Task: estimate the PET-OMat-S (machine-learned potential) result for AlScP2 in No. 156.
Answer: shear modulus (Hill average) 15.01 GPa, Young's modulus (Hill average) 41.90 GPa, elastic constant C11 91.55 GPa, elastic constant C12 48.15 GPa, elastic constant C13 55.87 GPa and elastic constant C33 104.6 GPa

Q: What does PET-OMat-S (machine-learned potential) give for Ni7Ge2Si2 in No. 156?
A: The shear modulus (Hill average) is 41.21 GPa, the Young's modulus (Hill average) is 114.6 GPa, the elastic constant C11 is 281.4 GPa, the elastic constant C12 is 183.1 GPa, the elastic constant C13 is 101.6 GPa and the elastic constant C33 is 257.0 GPa.

Task: estimate the PET-OMAD-S (machine-learned potential) result for NbAu3Se4 in No. 215.
Answer: shear modulus (Hill average) 18.09 GPa, Young's modulus (Hill average) 46.50 GPa, elastic constant C11 68.95 GPa, elastic constant C12 19.63 GPa and elastic constant C44 14.68 GPa

Q: What does GGA-PBE give for AlBN2 in No. 156?
A: The shear modulus (Hill average) is 136.5 GPa, the Young's modulus (Hill average) is 344.7 GPa, the elastic constant C11 is 412.9 GPa, the elastic constant C12 is 161.4 GPa and the elastic constant C13 is 106.9 GPa.

Q: What does PET-MAD-S 1.6 (machine-learned potential) give for ordered K0.5Na0.5I in No. 166?
A: The shear modulus (Hill average) is 8.62 GPa, the Young's modulus (Hill average) is 21.71 GPa, the elastic constant C11 is 24.56 GPa, the elastic constant C12 is 8.50 GPa, the elastic constant C13 is 10.94 GPa and the elastic constant C33 is 25.34 GPa.

Measurements on CdS (P63mc) find a shear modulus of 15 GPa and a Young's modulus of 45 GPa.
Task: estimate the GGA-PBE result for rock-salt CdS in Fm-3m.
Answer: shear modulus (Hill average) 34.02 GPa, Young's modulus (Hill average) 88.19 GPa, elastic constant C11 119.4 GPa, elastic constant C12 48.55 GPa and elastic constant C44 33.11 GPa

Task: estimate the r2SCAN meta-GGA result for TaRbCs2O8 in No. 121.
Answer: shear modulus (Hill average) 11.14 GPa, Young's modulus (Hill average) 29.86 GPa, elastic constant C11 67.21 GPa, elastic constant C12 19.21 GPa and elastic constant C13 16.92 GPa

Q: What does PBE+D3(BJ) give for ordered Hf0.5Ti0.5S2 in No. 164?
A: The shear modulus (Hill average) is 31.10 GPa, the Young's modulus (Hill average) is 74.42 GPa, the elastic constant C11 is 145.2 GPa, the elastic constant C12 is 27.31 GPa, the elastic constant C13 is 7.96 GPa and the elastic constant C33 is 48.03 GPa.

Task: estimate the PET-OMat-S (machine-learned potential) result for ordered Sn0.125Si0.875 in No. 215 (lattice parameters set to GeSi7 values).
Answer: shear modulus (Hill average) 49.64 GPa, Young's modulus (Hill average) 127.6 GPa, elastic constant C11 146.9 GPa, elastic constant C12 75.25 GPa, elastic constant C44 61.76 GPa and Poisson's ratio (Hill average) 0.285

Q: What does MACE-MPA-0 (machine-learned potential) give for AlCoMnNb in No. 216?
A: The shear modulus (Hill average) is 95.50 GPa, the Young's modulus (Hill average) is 242.5 GPa, the elastic constant C11 is 271.6 GPa, the elastic constant C12 is 127.7 GPa and the elastic constant C44 is 115.4 GPa.

Task: estimate the DFT-LDA result for cubic perovskite lead metastannate in No. 221.
Answer: shear modulus (Hill average) 92.24 GPa, Young's modulus (Hill average) 235.7 GPa, elastic constant C11 320.3 GPa, elastic constant C12 104.7 GPa and elastic constant C44 83.12 GPa

Task: estimate the PBE+D3(BJ) result for hafnium diselenide in No. 205.
Answer: shear modulus (Hill average) 32.43 GPa and energy relative to the octahedral (1T) structure 292.3 meV/atom

Q: What does CHGNet 0.3.0 (machine-learned potential) give for ordered Ba0.5Sr0.5VO3 in No. 187?
A: The shear modulus (Hill average) is 16.74 GPa, the Young's modulus (Hill average) is 46.25 GPa, the elastic constant C11 is 107.1 GPa, the elastic constant C12 is 52.75 GPa, the elastic constant C13 is 30.52 GPa and the elastic constant C33 is 143.8 GPa.

Q: What does MACE-MPA-0 (machine-learned potential) give for ordered PtGe0.25Si0.75 in No. 6?
A: The shear modulus (Hill average) is 60.91 GPa, the Young's modulus (Hill average) is 164.4 GPa, the Poisson's ratio (Hill average) is 0.350, the longitudinal speed of sound in a polycrystal is 4.594 km/s, the transverse speed of sound in a polycrystal is 2.208 km/s and the elastic Debye temperature is 296.0 K.

Task: estimate the PET-OMat-S (machine-learned potential) result for Ga3Ni9C in No. 123.
Answer: shear modulus (Hill average) 71.66 GPa, Young's modulus (Hill average) 190.0 GPa, elastic constant C11 308.7 GPa, elastic constant C12 109.1 GPa, elastic constant C13 147.1 GPa and elastic constant C33 221.9 GPa

Task: estimate the GGA-PBE result for PbSiC2 in I-42d (on the lattice of SnSiC2).
Answer: shear modulus (Hill average) 116.5 GPa, Young's modulus (Hill average) 290.4 GPa, elastic constant C11 293.4 GPa, elastic constant C12 136.4 GPa and elastic constant C13 140.8 GPa

When BaSnO3 (Pm-3m) is measured, the shear modulus is 99.9 GPa (ceramic, 298 K, 95% dense), the Young's modulus is 244 GPa (cubic, ceramic), the Poisson's ratio is 0.22 (ceramic, 298 K, 95% dense, derived from measured E and G), the longitudinal speed of sound is 6150 m/s (cubic perovskite) and the transverse speed of sound is 3333 m/s (cubic, single crystal, 298 K, flux-grown).
Q: What does GGA-PBEsol give for cubic perovskite barium stannate?
A: The shear modulus (Hill average) is 96.82 GPa, the Young's modulus (Hill average) is 239.0 GPa, the Poisson's ratio (Hill average) is 0.234, the longitudinal speed of sound in a polycrystal is 6.249 km/s and the transverse speed of sound in a polycrystal is 3.682 km/s.

Task: estimate the PET-MAD-S 1.6 (machine-learned potential) result for tungsten triselenide in No. 129.
Answer: shear modulus (Hill average) 14.02 GPa, Young's modulus (Hill average) 36.32 GPa, elastic constant C11 95.38 GPa, elastic constant C12 71.34 GPa, elastic constant C13 19.01 GPa and elastic constant C33 12.78 GPa

Q: What does MACE-MPA-0 (machine-learned potential) give for Ga2InYO6 in No. 146?
A: The shear modulus (Hill average) is 62.27 GPa, the Young's modulus (Hill average) is 162.4 GPa, the elastic constant C11 is 270.3 GPa, the elastic constant C12 is 136.5 GPa, the elastic constant C13 is 76.93 GPa and the elastic constant C33 is 174.8 GPa.

Q: What does MACE-MPA-0 (machine-learned potential) give for ordered Sn0.5Si0.5Se2 in No. 82?
A: The shear modulus (Hill average) is 9.53 GPa, the Young's modulus (Hill average) is 23.59 GPa, the elastic constant C11 is 27.73 GPa, the elastic constant C12 is 0.72 GPa, the elastic constant C13 is 14.24 GPa and the elastic constant C33 is 27.70 GPa.

Task: estimate the MACE-MPA-0 (machine-learned potential) result for Li2ReMoO6 in R-3.
Answer: shear modulus (Hill average) 63.89 GPa, Young's modulus (Hill average) 164.5 GPa, elastic constant C11 224.7 GPa, elastic constant C12 80.61 GPa, elastic constant C13 97.11 GPa and elastic constant C33 168.9 GPa

Q: What does DFT-LDA give for ScGa2N3 in P3m1?
A: The shear modulus (Hill average) is 62.90 GPa, the Young's modulus (Hill average) is 168.9 GPa, the elastic constant C11 is 308.1 GPa, the elastic constant C12 is 122.1 GPa and the elastic constant C13 is 101.3 GPa.

Task: estimate the PET-OMat-S (machine-learned potential) result for SrAs2O6 in No. 162.
Answer: shear modulus (Hill average) 55.88 GPa, Young's modulus (Hill average) 143.3 GPa, elastic constant C11 258.4 GPa, elastic constant C12 99.95 GPa, elastic constant C13 48.74 GPa and elastic constant C33 140.0 GPa

Task: estimate the PET-OMat-S (machine-learned potential) result for Ti6BC3 in Amm2.
Answer: shear modulus (Hill average) 135.3 GPa, Young's modulus (Hill average) 327.8 GPa, Poisson's ratio (Hill average) 0.211, longitudinal speed of sound in a polycrystal 8.525 km/s, transverse speed of sound in a polycrystal 5.160 km/s and elastic Debye temperature 765.5 K

Q: What does rigid-ion Morse (force field) give for Ti2AlCuO6 in No. 146?
A: The shear modulus (Hill average) is 80.57 GPa, the Young's modulus (Hill average) is 211.5 GPa, the elastic constant C11 is 356.5 GPa, the elastic constant C12 is 142.0 GPa, the elastic constant C13 is 87.19 GPa and the elastic constant C33 is 352.1 GPa.

Experiment gives CdTe (F-43m) a shear modulus of 14.2 GPa and a Young's modulus of 36.5 GPa (polycrystal, 298 K, hot-pressed).
Q: What does r2SCAN meta-GGA give for wurtzite CdTe in P63mc?
A: The shear modulus (Hill average) is 13.67 GPa, the Young's modulus (Hill average) is 36.82 GPa, the elastic constant C11 is 59.28 GPa, the elastic constant C12 is 33.13 GPa and the elastic constant C13 is 26.70 GPa.

Task: estimate the GGA-PBEsol result for Ga3P2As in P3m1.
Answer: shear modulus (Hill average) 49.72 GPa, Young's modulus (Hill average) 123.5 GPa, elastic constant C11 154.6 GPa, elastic constant C12 47.05 GPa and elastic constant C13 37.28 GPa

Q: What does PET-MAD-S 1.6 (machine-learned potential) give for ordered Nb0.5Ta0.5Si in No. 123?
A: The shear modulus (Hill average) is 57.12 GPa, the Young's modulus (Hill average) is 152.3 GPa, the elastic constant C11 is 232.6 GPa, the elastic constant C12 is 184.7 GPa, the elastic constant C13 is 38.74 GPa and the elastic constant C33 is 379.2 GPa.

Q: What does PET-OMAD-S (machine-learned potential) give for Al3YN4 in No. 221?
A: The shear modulus (Hill average) is 159.3 GPa, the Young's modulus (Hill average) is 381.5 GPa, the elastic constant C11 is 377.2 GPa, the elastic constant C12 is 126.5 GPa and the elastic constant C44 is 187.0 GPa.

Q: What does MACE-MPA-0 (machine-learned potential) give for Pt2Sr3O7 in No. 12?
A: The shear modulus (Hill average) is 49.08 GPa, the Young's modulus (Hill average) is 129.8 GPa, the Poisson's ratio (Hill average) is 0.322, the longitudinal speed of sound in a polycrystal is 4.980 km/s, the transverse speed of sound in a polycrystal is 2.551 km/s and the elastic Debye temperature is 352.7 K.

Q: What does PET-OMat-S (machine-learned potential) give for Al3PAs2 in No. 9?
A: The shear modulus (Hill average) is 41.53 GPa, the Young's modulus (Hill average) is 104.5 GPa, the highest zone-centre vibration of the computed cell is 408.6 cm⁻¹, the energy relative to the Imm2 order is -0.558 meV/atom, the Poisson's ratio (Hill average) is 0.258 and the Vickers hardness (empirical estimate) is 6.271 GPa.

When ZnSe (F-43m) is measured, the shear modulus is 28.9 GPa (polycrystal, ultrasonic pulse-echo overlap), the Young's modulus is 69 GPa, the C11 is 85 GPa (cubic, single crystal, 298 K), the C12 is 50.6 GPa (295 K, ultrasonic pulse echo), the C44 is 39.2 GPa (zinc blende) and the Poisson's ratio is 0.28 (zinc blende).
Task: estimate the PET-OMat-S (machine-learned potential) result for zinc blende ZnSe.
Answer: shear modulus (Hill average) 27.72 GPa, Young's modulus (Hill average) 71.30 GPa, elastic constant C11 78.84 GPa, elastic constant C12 44.00 GPa, elastic constant C44 37.84 GPa and Poisson's ratio (Hill average) 0.286